Simulation summary

- Ga2In2Te5Se [P1]: AM05 (remark: doubtful: it includes the strain energy of another functional's geometry) formation energy -0.3 eV per atom
- CsCrO2 [Fd-3m]: r2SCAN+rVV10 net magnetic moment 0.8 μB per atom
- Ge2SnSiO8 [Pmmm]: evGW0@PBEsol calculated smallest direct gap 4.099 eV
- θ-MnN [I4/mmm]: rMS-RPBEl net magnetic moment 0.0 μB per atom
- NiAg2Mn2O6 [R3], at 6 GPa: AM05 net magnetic moment 0.2 μB per atom
- Ti6RuCu [I4/mmm]: DFT-PBEsol volume 15 Å³ per atom
- LuIn2 [P6/mmm]: r2SCAN+SOC density of states within about 0.2 eV of the Fermi level 0.366 states/eV per atom
- Sr2ZnPBi [P2_1/m]: DFT-PBEsol formation energy -0.8 eV per atom
- CaScAl6 [P4/mmm], +3% biaxial strain in the (001) plane: DFT (r2SCAN) lattice constant a 4.309 Å, lattice constant c 8.244 Å, density 2.679 g/cm³, mean distance to the nearest neighbour 2.957 Å, shortest distance from Sc to its first shell of neighbours 2.931 Å, longest distance from Sc to its first shell of neighbours 3.047 Å
- TaCoSi [P42/mmc]: DFT-PBEsol volume 15 Å³ per atom
- CdSn3S4 [R-3m]: DFT (r2SCAN) calculated smallest direct gap 0.158 eV
- Mn3Ga [P6_3/mmc], at 4 GPa: DFT-PBEsol (remark: not the ground state) density of states within about 0.2 eV of the Fermi level 1.486 states/eV per atom, spin polarisation near the Fermi level 60.18 %, largest spin moment on one atom 1.002 μB, magnetocrystalline anisotropy (positive for an easy axis) -0.159 meV/atom, magnetocrystalline anisotropy per volume (positive for an easy axis) -2.288 MJ/m³, orbital moment of the most magnetic element 0.002 μB [observed: Mn3Ga (D0_22, I4/mmm) at ambient pressure: magnetic anisotropy constant = 1 MJ/m³ (298 K); Mn3Ga (I4/mmm) at ambient pressure: ordered moment = 3 μB (powder, for Mn, neutron diffraction)]
- CuZnGaSe3 [Cc]: PET-OMat-S (machine-learned potential) volume 23 Å³ per atom
- VNi2Si [P2_1/m], at 10 GPa: DFT (r2SCAN) lattice constant a 4.837 Å, lattice constant b 3.698 Å, lattice constant c 5.091 Å, density 7.436 g/cm³, mean distance to the nearest neighbour 2.315 Å, shortest distance from Ni to its first shell of neighbours 2.233 Å
- YMn2SnSi [I4mm], -1% uniaxial strain along [110]: DFT (r2SCAN) net magnetic moment 0.0 μB per atom
- Hf6MnAs2 [P-62m]: mBEEF (remark: doubtful: it includes the strain energy of another functional's geometry) formation energy -0.6 eV per atom
- BaPt3Si [P4/nmm]: SevenNet-0 (machine-learned potential) elastic constant C44 40.97 GPa, Poisson's ratio (Hill average) 0.377, longitudinal speed of sound in a polycrystal 3.382 km/s, transverse speed of sound in a polycrystal 1.503 km/s, elastic Debye temperature 183.5 K
- Sr2RuCuZn6 [C2/m]: WC density of states within about 0.2 eV of the Fermi level 0.457 states/eV per atom
- Al3AsS3 [Cm]: MACE-MPA-0 (machine-learned potential) formation energy -0.9 eV per atom
- Mg4PbSiO8 [P3m1]: hybrid DFT (HSE06) calculated smallest direct gap 3.744 eV, median energy of the optical transitions 11.65 eV
- Fe2AgGa3 [P4/mmm], no spin: DFT-PBEsol density of states within about 0.4 eV of the Fermi level 0.946 states/eV per atom, energy relative to the ferromagnetic start 8.95 meV per Fe atom
- HfMnAuRh [F-43m]: SOGGA11 volume 17 Å³ per atom
- La2Zn5Ga3 [P-4m2]: DFT-PBEsol lowest optical phonon at the zone centre (negative if imaginary) 53.81 cm⁻¹
- RuNiPd4 [Amm2]: DFT (r2SCAN) density of states within about 0.2 eV of the Fermi level 0.825 states/eV per atom, spin polarisation near the Fermi level -29.78 %, largest spin moment on one atom 1.925 μB
- SnBi2O6 [P-31m], at 7.5 GPa: DFT-PBEsol volume 13 Å³ per atom
- D0a NbPt3, +0.5% biaxial strain in the (001) plane: DFT (r2SCAN) lattice constant a 4.613 Å, lattice constant b 5.600 Å, lattice constant c 4.877 Å, density 17.87 g/cm³, mean distance to the nearest neighbour 2.782 Å, shortest distance from Pt to its first shell of neighbours 2.782 Å [observed: NbPt3 (Pmmn): a = 4.564, b = 5.534 Å (cell quoted from ICSD 645212, on the paper's own axes)]
- AlCoAg14 [Cmmm]: PET-OMat-S (machine-learned potential) lowest optical phonon at the zone centre (negative if imaginary) 52.06 cm⁻¹
- HfZrMoSe6 [R3]: TASK reflectance at 589 nm 35.83 %, refractive index at 193 nm 2.143, extinction coefficient at 193 nm 1.682
- In2B2N3As [P3m1]: vdW-DF-cx formation energy -0.1 eV per atom
- trirutile Ta2VO6, +1% biaxial strain in the (001) plane: DFT-PBEsol (remark: not the ground state) reflectance at 589 nm 11.45 %, refractive index at 589 nm 1.704, extinction coefficient at 589 nm 0.621, refractive index at 193 nm 1.987, extinction coefficient at 193 nm 1.428
- 1T-TaSe2 [P-3m1]: rev-vdW-DF2 volume 22 Å³ per atom [observed: TaSe2 (P63/mmc): volume = 21.58 Å³/atom (diffraction)]
- Bi2S3O10 [C2/c]: MACE-MPA-0 (machine-learned potential) volume 15 Å³ per atom